DFT results

Formula	Space group	System	Functional	Remark	Result	measured
MoAlB<sub>4</sub>	Immm, no. 71	-	DFT (PBEsol)	-	density of states within about 0.2 eV of the Fermi level 0.304 states/eV per atom; shear modulus (Hill average) 165.6 GPa; Young's modulus (Hill average) 408.6 GPa; Drude plasma energy (mean over directions) 5.393 eV; resistivity times mean free path, ρλ (mean over directions) 10.24 10⁻¹⁶ Ω m²; Poisson's ratio (Hill average) 0.233	-
TiSnSe<sub>4</sub>	P-3m1, no. 164	-	r²SCAN+D3(BJ)	-	lowest optical phonon at the zone centre (negative if imaginary) 23.33 cm⁻¹	-
Cd<sub>2</sub>ZnSe<sub>3</sub>	P3m1, no. 156	cell parameters taken from Cd<sub>2</sub>ZnS<sub>3</sub>	r2SCAN meta-GGA	-	theoretical smallest direct gap 1.416 eV	unstrained Cd2ZnSe3 (alloy, P63mc): band gap = 1.99 eV (295 K, photoluminescence)
α-Li<sub>2</sub>O	-	biaxially strained by +1.6% in the (110) plane	HSE06 hybrid DFT	-	theoretical smallest direct gap 6.912 eV	-
CaMn<sub>2</sub>P<sub>2</sub>	I4/mmm, no. 139	-	TASK	-	density of states within about 0.4 eV of the Fermi level 0.570 states/eV per atom; spin polarisation near the Fermi level -6.18 %; largest spin moment on one atom 2.916 μB	CaMn2P2 (P-3m1): ordered moment = 4.2 μB (for Mn, give or take 0.5, at a low temperature, by neutron diffraction, on a single crystal)
CdGaAsS	R3m, no. 160	-	r2SCAN meta-GGA	-	elastic Debye temperature 286.9 K	-
Sc<sub>6</sub>YBiO<sub>12</sub>	R-3, no. 148	-	DFT (PBEsol)	-	elastic constant C13 122.6 GPa; elastic constant C33 227.8 GPa; elastic constant C44 67.39 GPa; Poisson's ratio (Hill average) 0.320; longitudinal speed of sound in a polycrystal 6.981 km/s; transverse speed of sound in a polycrystal 3.595 km/s	-
InGa<sub>3</sub>Te<sub>3</sub>S	P3m1, no. 156	1 GPa	DD-PBE0	-	theoretical smallest direct gap 1.137 eV	-
MgAg2HfTe4	I-42m	-	B3PW91	-	theoretical band gap 2.26 eV	-
WNbSi<sub>2</sub>	P4mm, no. 99	-	r2SCAN meta-GGA	-	resistivity at 300 K 25.2 μΩ cm	-
TaTi<sub>3</sub>C<sub>2</sub>N<sub>2</sub>	P-6m2, no. 187	-	DFT (PBEsol)	-	volume 9.9 Å³ per atom	-
YIrCoO<sub>6</sub>	P312, no. 149	-	MACE-MPA-0 (machine-learned potential)	not the ground state	lowest optical phonon at the zone centre (negative if imaginary) 132.9 cm⁻¹	-
Ca<sub>3</sub>PbO<sub>5</sub>	P-43m, no. 215	-	BEEF-vdW	-	volume 17.1 Å³ per atom	-
NiCo<sub>2</sub>Ge<sub>2</sub>	P3m1, no. 156	-	HSE06 hybrid DFT	-	lowest optical phonon at the zone centre (negative if imaginary) 95.20 cm⁻¹	-
AuIn<sub>2</sub>Sn<sub>2</sub>Sb	R-3m, no. 166	-	HSE06 hybrid DFT	-	density of states within about 0.2 eV of the Fermi level 0.359 states/eV per atom	-
LaTaO<sub>4</sub>	Cmc2<sub>1</sub>, no. 36	biaxially strained by +3% in the (100) plane	r2SCAN meta-GGA	without LO-TO splitting	highest zone-center phonon frequency 809 cm⁻¹	unstrained LaTaO4 (P21/c): highest zone-centre phonon = 832 cm⁻¹ (polycrystal, 97.5% dense, infrared reflectivity fit)
ScInAl<sub>2</sub>N<sub>4</sub>	P-4m2, no. 115	-	mTASK	-	mean electron effective mass 0.31 electron masses	-
K2Li2SSe	P4mm	-	WC	-	mean electron effective mass 0.30 electron masses	-
PdPt<sub>2</sub>Bi<sub>2</sub>	R-3m, no. 166	biaxially strained by +1% in the (0001) plane	DFT (PBEsol)	-	volume 21.1 Å³ per atom	-
Pd<sub>5</sub>SnP	P4/mmm, no. 123	-	r²SCAN+rVV10+SOC	-	volume 15.4 Å³ per atom	-
Sc<sub>2</sub>S<sub>2</sub>Te	Immm, no. 71	-	DFT (PBEsol)	without LO-TO splitting	highest zone-center phonon frequency 331 cm⁻¹	-
PtAgCuAl	P4<sub>2</sub>/mmc, no. 131	-	HSE06 hybrid DFT	-	theoretical band gap 0.00 eV	-
SrZnAgSn<sub>2</sub>	I-4m2, no. 119	-	PBEsol+D3(BJ)	-	formation energy -0.42 eV per atom	-
graphite (C)	P63/mmc	+2.4% shear strain between [11-20] and [0001]	GFN1-xTB (tight binding)	-	lowest optical phonon at the zone centre (negative if imaginary) 22.08 cm⁻¹	-